DFT results

| Compound | Space group | Case | Functional | Calculated band gap [eV] | expt. |
|---|---|---|---|---|---|
| Ta3NbW2Re4 | I4/mmm | - | DFT (r2SCAN) | 0.0 | - |
| Ba4OSe3 | Pmmn | - | hybrid DFT (HSE06) | 2.8 | - |
| Au₇Hf₂Y | P4/nmm, tetragonal | - | DFT (r2SCAN) | 0.0 | - |
| BeSb₂Sr₂ | I-42d, tetragonal | - | hybrid DFT (HSE06) | 0.8 | - |
| GaO₆SnTa | P4₂nm, tetragonal | - | hybrid DFT (HSE06) | 3.9 | - |
| Cd₁₄GeTe₁₆ | Pmm2, orthorhombic | - | hybrid DFT (HSE06) | 0.8 | - |
| As₃K₂NaO₁₂Y₂ | I4₁/acd, tetragonal | - | DD-r2SCANH with spin-orbit coupling | 7.4 | - |
| AgAlLaO₆Ta | F-43m, cubic | - | DD-r2SCANH with spin-orbit coupling | 5.0 | - |
| Ca₂PPt₈ | Amm2, orthorhombic | - | DFT (r2SCAN) | 0.0 | - |
| MoO₃ (molybdenum trioxide) | P6₃/m, hexagonal | - | DFT (r2SCAN) | 3.2 | MoO3 (Pnma): band gap 2.9 eV |
| CuH₅Sr₂ | Ama2, orthorhombic | - | hybrid DFT (HSE06) | 2.9 | - |
| La10Mg5Ga2Ge3O29 | P1 | - | r2SCAN+U | 3.6 | - |
| PbZn(BO3)2 | P2/c | - | r2SCAN+rVV10 | 1.1 | - |
| ThOS (thorium oxysulfide) | P2₁3, cubic | - | hybrid DFT (HSE06) | 4.4 | ThOS (P4/nmm): band gap 2.22 eV (single crystal, single-crystal optical absorption) |
| CoNi7 | P21/m | - | DFT (r2SCAN) | 0.0 | - |
| Na15Cu(CN2)8 | Cm | no spin | DFT (r2SCAN) | 2.4 | - |
| rock-salt yttrium nitride | Fm-3m, cubic | - | DFT (r2SCAN) | 0.6 | band gap 1.5 eV |
| RbMgF₃ (rubidium magnesium fluoride) | Cmcm, orthorhombic | - | hybrid DFT (HSE06) | 8.7 | - |
| CaMgMo₆S₈ | P-1, triclinic | - | hybrid DFT (HSE06) | 2.0 | - |
| Al₃CuP₂Se₂ | P-4m2, tetragonal | - | hybrid DFT (HSE06) | 1.9 | - |
| SiC | P63mc | - | hybrid DFT (HSE06) | 3.3 | SiC (6H, P63mc): band gap 2.86 eV (298 K, indirect) |
| I₆Na₂Nb | R-3, rhombohedral | - | r2SCAN+rVV10 | 0.2 | - |
| MoTe2O7 | Pmn21 | - | hybrid DFT (HSE06) | 3.8 | - |
| AgBr₂Cl₂Y | Cmmm, orthorhombic | - | HSEsol | 3.6 | - |
| eta-carbide-type Co₃Mo₃N | - | - | DFT (r2SCAN) | 0.0 | - |
| Cu₉HgMnRbS₁₃Sb₄ | P1, triclinic | - | hybrid DFT (HSE06) | 1.9 | - |
| TiF₄ (titanium tetrafluoride) | I4/mmm, tetragonal | NSP calculation | r2SCAN+rVV10 | 3.4 | - |
| CHf₃O₂Sc₂ | P6₃/mmc, hexagonal | - | DFT (r2SCAN) | 0.0 | - |
| Pb₂Ta₂O₇ (lead pyrotantalate) | C2, monoclinic | - | DFT (r2SCAN) | 3.1 | - |
| InN₂Sc₃ | P6₃/mmc, hexagonal | - | r2SCAN+rVV10 | 0.0 | - |
| γ-bismuth tungstate | - | - | DFT (r2SCAN) | 2.6 | - |
| Ca2NiAu | P-1 | - | DFT (r2SCAN) | 0.0 | - |